[MACE-MPA-0 (machine-learned potential)] NaLiCu2O4 (space group P-1, triclinic), (010) in-plane biaxial strain of +1.5%: volume = 11 Å³ per atom
[PBE] MgCdZn2S4 (space group P3m1, trigonal), under uniaxial strain of -0.75% in the [11-20] direction: volume = 22 Å³ per atom
[PBEsol+U] Ba2TiZrO6 (space group Fm-3m, cubic): volume = 14 Å³ per atom
[LAK] hexagonal diamond Si (space group P63/mmc): volume = 20 Å³ per atom [experiment: Si (Fd-3m): volume = 20.02 Å³/atom (300 K, diffraction)]